Simulation summary

AgGaSSe (space group I212121) was studied in DFT-PBEsol, where its computed widest gap near the Fermi level equals 0.624 eV and its computed gap between filled and empty levels equals 0.624 eV. Measurements on AgGaSSe (alloy, I-42d) find a band gap of 2.33 eV (nanostructure, UV-vis absorption edge extrapolation).
A Hf atom occupying a Nb lattice site in NbVO₅ (space group Pnma) (substitution level 1/4) was studied in SCAN+rVV10, where its computed widest gap near the Fermi level equals 2.083 eV and its computed gap between filled and empty levels equals 0.000 eV.
Within DFT (LDA), TaNbO4 (space group I41) is found to have a computed widest gap near the Fermi level of 1.547 eV and a computed gap between filled and empty levels of 0.082 eV.
Within HSE06+D3(BJ), a Ga atom occupying a Te lattice site in ZrTe₂S₆ (space group C2/m) (substitution level 1/6) is found to have a computed widest gap near the Fermi level of 1.446 eV and a computed gap between filled and empty levels of 0.000 eV.
Within DFT-HSE06, BiTeO4 (space group Cc) is found to have a computed widest gap near the Fermi level of 3.795 eV and a computed gap between filled and empty levels of 3.795 eV.
Within DFT-HSE06, a Ru atom occupying a Ti lattice site in karrooite (magnesium dititanate) (space group Cmcm) (substitution level 1/12) is found to have a computed widest gap near the Fermi level of 2.467 eV, a computed gap between filled and empty levels of 2.467 eV and a net spin moment of the cell of 2 μB. In experiments on undoped MgTi2O5 (Cmcm), the band gap is 3.6 eV (298 K).
stillwellite-type BaBAsO₅ was studied in DSH, where its computed widest gap near the Fermi level equals 8.187 eV and its computed gap between filled and empty levels equals 8.187 eV.
Hf₄ZrS₂Se₈ (space group P3m1) was studied in DFT (LDA), where its computed widest gap near the Fermi level equals 0.226 eV and its computed gap between filled and empty levels equals 0.226 eV.
A Se atom occupying an As lattice site in BaGe₂As₂ (space group P4₂mc) (substitution level 1/16) was studied in DFT-r2SCAN, where its computed widest gap near the Fermi level equals 0.473 eV and its computed gap between filled and empty levels equals 0.000 eV.
Neutral antisite Al on the In sublattice in In₂Al₃N₅ (space group I4̄m2) (50-atom simulation cell) was studied in DFT-HSE06, where its computed widest gap near the Fermi level equals 2.741 eV and its computed gap between filled and empty levels equals 2.741 eV.
Within DFT (LDA), a neutral Ga vacancy (next to 1 N) in Ga6NP5 (space group C222) (24-atom cell) is found to have a computed widest gap near the Fermi level of 0.409 eV and a computed gap between filled and empty levels of 0.000 eV.
Within DFT-HSE06, a neutral vacant Te site (site 3 of 4) in CuGa₅Te₈ (space group C2) (42-atom simulation cell) is found to have a computed widest gap near the Fermi level of 0.951 eV and a computed gap between filled and empty levels of 0.951 eV.